We ran r²SCAN+SOC on Sc<sub>4</sub>Pd<sub>2</sub>AuGa (10-10) (R-3m) (thickness t = 5.4 Å) and found that its electron work function is 3.43 eV.
When ZrV<sub>2</sub> (P6<sub>3</sub>/mmc) is calculated with SevenNet-l3i5 (machine-learned potential), the cell volume per atom is 16.7 Å³/atom. Experiment gives ZrV2 (Fd-3m) a volume of 17.09 Å³/atom (diffraction).
We ran HSE06 on Zn incorporated on the In sublattice (Zn<sub>In</sub>) in MgInGaO<sub>4</sub> (Imma) (1 out of 4) and found that its theoretical largest E<sub>g</sub> near the Fermi energy is 2.799 eV, its net magnetic moment of the simulation cell (spin only) is 1 μ_B and its largest local magnetic moment (spin contribution) is 0.255 μ_B.
When CdGa<sub>4</sub>Sb<sub>4</sub>S (R3m) is calculated with MACE-MPA-0+D3(BJ) (machine-learned potential), the lowest zone-centre optic mode frequency (negative when imaginary) is 28.44 cm^-1.
When Ca<sub>3</sub>N<sub>2</sub> (100) (C2/m) (thickness t = 12.1 Å) is calculated with LDA, the valence band maximum below the vacuum level is 2.83 eV.
When L12 YPd<sub>3</sub> (111) (Pm-3m) (thickness t = 7.0 Å) is calculated with LDA (remark: doubtful: it includes the strain energy of another functional's geometry), the surface energy is 1.77 J/m^2.
We ran LDA on the (001) surface of Mg2GaAl2 (P2/m) (20.7 Å film) (remark: doubtful: it includes the strain energy of another functional's geometry) and found that its surface energy is 1.06 J/m^2.
We ran LDA on ZrV<sub>2</sub>Ru<sub>3</sub> (110) (P4/mmm) (thickness t = 6.3 Å) and found that its electron work function is 4.26 eV.
When Ti incorporated on the Al sublattice (Ti<sub>Al</sub>) (site 1 of 2) in D022 TaAl<sub>3</sub> (x_Ti = 3.7%) is calculated with HSE12s, the density of states within about 0.4 eV of the Fermi energy is 0.170 states/eV per atom.
When neutral antisite Cu on the Mg sublattice (Cu<sub>Mg</sub>) in Mg<sub>2</sub>Pt<sub>5</sub>Cu (I4/mmm) (calculated in a cell of 32 atoms) is calculated with HSE06, the density of states within about 0.4 eV of the Fermi energy is 0.400 states/eV per atom.
When a neutral missing H atom (V<sub>H</sub>) in HPbOI (C2/m) (32-atom cell, chemical potentials of the pure elements) is calculated with mBEEF (remark: doubtful: it includes the strain energy of another functional's geometry), the E<sub>f</sub> is 2.39 eV.
When Te incorporated on the P sublattice (Te<sub>P</sub>) (6-fold site) in Mo<sub>2</sub>P<sub>3</sub> (P-6m2) (1 out of 21) is calculated with LDA (remark: doubtful: it includes the strain energy of another functional's geometry), the substitution energy E<sub>sub</sub> is 3.27 eV.
When a neutral missing Te atom (V<sub>Te</sub>) (site 4 of 4) in Pb<sub>8</sub>Se<sub>3</sub>Te<sub>5</sub> (P-4m2) (calculated in a cell of 32 atoms) is calculated with r²SCAN+rVV10, the theoretical HOMO-LUMO energy gap ΔE<sub>HL</sub> is 0.000 eV.
We ran r²SCAN on Ba<sub>2</sub>SrZn<sub>2</sub>Ga<sub>2</sub> (11-20) (R-3m) (thickness t = 9.0 Å) and found that its density of states within about 0.2 eV of the Fermi energy is 0.797 states/eV per atom.
We ran PET-MAD-S 1.6 (machine-learned potential) on Pd<sub>2</sub>AsTe (010) (P2<sub>1</sub>/c) (thickness t = 6.4 Å) and found that its surface energy is 0.56 J/m^2.
When neutral H in an interstitial position (H<sub>i</sub>) in Nb<sub>2</sub>RuSi<sub>2</sub> (C2/m) (calculated in a cell of 30 atoms) is calculated with r²SCAN, the maximum host-atom displacement is 0.053 Å.
When the (110) surface of NaRaIrH6 (F-43m) (8.4 Å film) is calculated with r²SCAN (remark: doubtful: the cells may differ in a second way, such as a distortion that only some of them made, so their differences needn't come from the stated change), the theoretical band gap is 3.42 eV.
When VS3 (P-1) is calculated with MACE-MPA-0 (machine-learned potential) (remark: doubtful: it includes the strain energy of another functional's geometry), the formation enthalpy is -0.58 eV/atom.
We ran WC on Al<sub>5</sub>P<sub>2</sub>As<sub>2</sub>Sb (010) (Cm) (thickness t = 4.0 Å) (remark: doubtful: it includes the strain energy of another functional's geometry) and found that its surface energy is 0.69 J/m^2.
We ran PET-OMAD-S (machine-learned potential) on Ta<sub>2</sub>S<sub>3</sub> (P2<sub>1</sub>/m) and found that its cell volume per atom is 17.1 Å³/atom.
We ran r²SCAN on the (010) surface of InAl3P4 (Cm) (7.9 Å film) and found that its surface energy is 0.83 J/m^2.
When Ag<sub>4</sub>Cu<sub>3</sub> (100) (I4mm) (thickness t = 4.2 Å) is calculated with LDA, the density of states within about 0.2 eV of the Fermi energy is 0.269 states/eV per atom.
We ran r²SCAN on wolframite-type InVO<sub>4</sub> (001) (thickness t = 9.8 Å) and found that its mean nearest-neighbour (NN) spacing is 1.819 Å, its slab thickness between the outermost nuclei is 9.163 Å and its minimum atomic pair distance r<sub>min</sub> is 1.675 Å.
When Ga incorporated on the Sn sublattice (Ga<sub>Sn</sub>) (6-fold site) in YV<sub>6</sub>Sn<sub>6</sub> (P6/mmm) (1 out of 18) is calculated with PET-OMAD-S (machine-learned potential), the substitution energy E<sub>sub</sub> is -0.04 eV.
When Sb incorporated on the Cu sublattice (Sb<sub>Cu</sub>) in Cu<sub>2</sub>SiS<sub>3</sub> (Cmc2<sub>1</sub>) (1 out of 12) is calculated with MACE-MPA-0 (machine-learned potential), the substitution energy E<sub>sub</sub> is 2.36 eV.
When CsAuH<sub>3</sub> (100) (I4/mmm) (thickness t = 6.2 Å) is calculated with HSE06, the theoretical E<sub>g</sub> (direct) is 4.465 eV.
We ran vdW-DF-cx on LiRuBi<sub>2</sub>O<sub>6</sub> (R3) (remark: not the ground state; doubtful: the moment doesn't fit the electron count, so bands are partly filled on this k-mesh) and found that its theoretical HOMO-LUMO energy gap ΔE<sub>HL</sub> is 0.000 eV.
We ran LDA on N incorporated on the O sublattice (N<sub>O</sub>) (site 1 of 9) in TiO (Pm) (1 out of 18) (remark: doubtful: it includes the strain energy of another functional's geometry) and found that its substitution energy E<sub>sub</sub> is 1.59 eV.
When Bi substituting for Hf (site 1 of 2) in Hf4TaSe10 (P-3m1) (6.25% Bi) is calculated with rVV10, the density of states within about 0.4 eV of the Fermi energy is 0.266 states/eV per atom.
When In<sub>3</sub>GaTe<sub>4</sub> (11-20) (R-3m) (thickness t = 4.3 Å) is calculated with HSE06, the CBM depth below vacuum is 4.51 eV.
When LaNiCuAl<sub>2</sub> (100) (P4/nmm) (thickness t = 10.6 Å) is calculated with optB86b-vdW, the electron work function is 3.88 eV.
We ran r²SCAN+SOC on a neutral Y vacancy (16-fold site) in Y3RhSi3 (P-1) (28-atom cell, from the pure elements) (remark: doubtful: it includes the strain energy of another functional's geometry) and found that its E<sub>f</sub> is 3.78 eV.